crystal; symmetry; case; method; remark; result; experiment
Pb2Ge3C; Cm; -; HSE06; -; volume per atom 24 Å^3/atom; -
O5 Si1 V2; I41/amd, #141; -4.5% uniaxial strain along [001], other dimensions held; PBEsol; without LO-TO splitting; ω_max(Γ) 1004 cm^-1; -
K2YSbTe4; P2/m; -; r2SCAN; doubtful; hole conductivity effective mass (directional harmonic mean) 0.533 m₀; -
V8Cr3W; C2/m; -; MACE-MPA-0 (machine-learned potential); -; heat of formation 0.0 eV per atom; -
In1 Mg1 Rh1 Ti1; F-43m, #216; -; PBEsol; -; K0 130 GPa; -
β-Sn; I41/amd, #141; -2% biaxial strain in the (110) plane; PET-OMAD-S (machine-learned potential); -; volume per atom 26 Å^3/atom; unstrained Sn (I41/amd): volume = 27.05 Å³/atom (diffraction)
Ta1 V5; Cmmm, #65; -; TPSS; -; D(E) averaged from about 0.2 eV below to about 0.2 eV above EF 1.652 states/eV per atom; -
CaGe3S4; Pm; -; r2SCAN+rVV10; "doubtful: this method may have relaxed the cell to another structure than the given one; without LO-TO splitting"; ω_max(Γ) 350 cm^-1; -
S3 Te2 Zn5; Imm2, #44; -; HSE06; -; "theoretical minimum direct band gap 1.761 eV; hole conductivity effective mass (directional harmonic mean) 0.386 m₀"; -
MgSnP2; I-42d; +3.6% uniaxial strain along [110]; r2SCAN+D3(BJ)-ATM; -; theoretical band gap 1.7 eV; -
Ta5W; C2/m; -; r2SCAN+D3(BJ); -; D(E) averaged from about 0.2 eV below to about 0.2 eV above EF 1.050 states/eV per atom; -
B1 Sb2 Ti6; P-62m, #189; -; PBEsol; -; lowest zone-centre optic mode frequency (negative when imaginary) 123.6 cm^-1; -
CsCl-type RhIn; -; +1.6% biaxial strain in the (110) plane, other dimensions held; r2SCAN; without LO-TO splitting; ω_max(Γ) 168 cm^-1; -
Ag3 Bi6 Ni2 Pt1; R-3, #148; +1% biaxial strain in the (0001) plane, other dimensions held; PET-OMAD-S (machine-learned potential); without LO-TO splitting; ω_max(Γ) 168 cm^-1; -
Ga1 S1; Pnnm, #58; -1% uniaxial strain along [100]; r2SCAN; -; "energy relative to the unstrained structure 0.100 meV/atom; uniaxial stress (+ tensile, − compressive) -0.134 GPa"; -
Hf3Te2; I4/mmm; -0.75% biaxial strain in the (001) plane; r2SCAN+D3(BJ); without LO-TO splitting; ω_max(Γ) 173 cm^-1; -